Calculated properties

| Crystal | Symmetry | Method | Remark | Computed E_g [eV] | experiment |
|---|---|---|---|---|---|
| BaCeAs2 | Fd-3m | r2SCAN | - | 0.7 | - |
| AlYF6 | #148 | DD-RSH-CAM with spin-orbit coupling | - | 14.6 | - |
| TaZr3LiN6 | #5 | r2SCAN | - | 1.1 | - |
| Tc7OsN4 | #194 | HSE06 | - | 0.0 | - |
| Zn2CuS2I | #156 | HSE06 | - | 2.0 | - |
| TlSbSe2 | #14 | HSE06 | - | 1.3 | TlSbSe2 (monoclinic, P21): band gap = 0.82 eV (single crystal) |
| Mg4CdSb10 | I41 | HSE06 | - | 1.4 | - |
| Ca2AuP | R-3m | HSE06 | - | 0.8 | - |
| TaP | #187 | r2SCAN | - | 0.0 | TaP (I41md): band gap = 0 eV (metallic, no gap) |
| Be4CdTe5 | #115 | HSE06 | - | 2.3 | - |
| Al2O3 | #160 | HSE06 | - | 6.1 | Al2O3 (α (sapphire), R-3c): band gap = 8.8 eV |
| CoHoSi | #62 | PBEsol | 4f levels left out | 0.0 | - |
| Ru2ZrSn | Fm-3m | HSE06 | - | 0.5 | - |
| AgBS2 | #161 | HSE06 | - | 2.8 | - |
| Be3Se2S | Cmc21 | HSE06 | - | 4.2 | - |
| IrYN2 | #166 | HSE06 | - | 2.7 | - |